SCAN+rVV10 gives tetragonal barium cobalt zinc nitride Ba2CoZnN in P4/mmm a volume per atom of 23 Å³ per atom. PET-MAD-S 1.6 (machine-learned potential) gives R-diniobium pentoxide (under biaxial strain of -1.5% in the (100) plane) a volume per atom of 14 Å³ per atom. As measured, unstrained Nb2O5 (C2/m) has a volume of 14.64 Å³/atom (diffraction). HSE06 gives cubic CoCu3 intermetallic in Pm-3m (remark: without LO-TO splitting) a highest Γ-point phonon frequency of 242 cm-1. HSE06 gives tetragonal ZrRhAl5 intermetallic in P4/mmm (under biaxial strain of -2.4% in the (100) plane) a N(E) within ~0.2 eV of E_F of 0.232 states/eV per atom. HSE06+BSE predicts that C7H9NO2S in P1 has a lowest direct exciton binding energy of 1.862 eV, a photon energy of the first optically allowed exciton resonance of 4.207 eV and a n(589 nm) with excitonic effects of 1.809. PBEsol gives cubic palladium diselenide (PdSe2) in Pa-3 (at a pressure of 6 GPa) a N(E) within ~0.4 eV of E_F of 0.545 states/eV per atom. LDA predicts that monoclinic SiGeO4 in P21 (remark: doubtful: it includes the strain energy of another functional's geometry) has a formation energy per atom of -2.5 eV atom⁻¹. SevenNet-0 (machine-learned potential) predicts that monoclinic Co2Cu5Ni5 intermetallic in C2/m has a G_Hill of 53.25 GPa, a modulus of elasticity (Hill average) of 145.5 GPa, a ν_VRH of 0.366, a polycrystalline longitudinal elastic wave velocity v_l of 5.306 km s⁻¹, an isotropic aggregate V_S of 2.439 km s⁻¹ and a Debye temperature (elastic) of 364.9 K. r²SCAN gives tetragonal LaZnGa3 intermetallic in I-4m2 (shear strain of +1.8% between the [100] and [001] directions) an avg. NN distance r_NN of 2.668 angstrom and a longest center-to-vertex distance in the La coordination polyhedron of 3.492 angstrom. r2SCAN+D3(BJ) predicts that hexagonal Bi2Si3O9 in P63/m has a volume per atom of 14 Å³ per atom. MACE-MPA-0 (machine-learned potential) gives LaLuH2O2S2 in Pm a lowest zone-center optical phonon frequency (negative if imaginary) of 63.19 cm-1. HSE06 predicts that BaCrS2O8 in R-3 has a net magnetic moment μ of 0.3 Bohr magnetons per atom. PBEsol gives hexagonal Zr2Ir2InAl intermetallic in P-6m2 a formation energy per atom of -0.6 eV atom⁻¹. EAM (force field) gives MoPt3Co2 in P-6m2 a volume per atom of 14 Å³ per atom. vdW-DF3-opt2 predicts that tetragonal ScZr4TiPb4 intermetallic in P4/m has a formation energy per atom of -0.2 eV atom⁻¹. Stillinger-Weber (force field) predicts that Hg4ZnSe4Te in Imm2 (+2% biaxial strain in the (001) plane) has a strain energy of 4.172 meV per atom and a mean in-plane stress (negative in compression) of 1.184 GPa. HSE06+BSE gives orthorhombic barium magnesium oxide BaMg2O3 in Immm a lowest direct exciton binding energy of 0.508 eV and a n(589 nm) with excitonic effects of 2.017. HSE06 gives rhombohedral sodium cadmium iodide NaCdI3 in R-3 (+2% (0001) biaxial strain, out-of-plane dimension fixed) a calculated smallest valence-to-conduction band gap at the same k-point of 3.281 eV and a reciprocal of the direction-averaged inverse hole effective mass of 1.111 m_e. PBEsol predicts that UFe2Si2 in I4/mmm (+1.5% biaxial strain in the (001) plane) has a net magnetic moment μ of 0.1 Bohr magnetons per atom. PBEsol gives wurtzstannite copper cadmium germanium sulfide (-1.6% axial strain in the [001] direction) an electron effective mass m* of 0.10 m_e. SevenNet-0 (machine-learned potential) predicts that trigonal In6N4PAs in P3m1 has a compression modulus of 79 GPa. PET-OMat-S (machine-learned potential) gives Cs2PbHfSe4 in P2/m a compression modulus of 32 GPa. rev-vdW-DF2 predicts that rhombohedral ZrSeHBr in R3m (remark: without LO-TO splitting) has a highest Γ-point phonon frequency of 1206 cm-1. LDA (VWN) gives cubic CrMn2Fe intermetallic in Fm-3m (remark: doubtful) a N(E) within ~0.2 eV of E_F of 1.223 states/eV per atom, an average v_F of 1.956 10⁵ m/s, a DOS spin polarization near E_F of 45.01 % and a maximum local spin moment of 2.070 μB.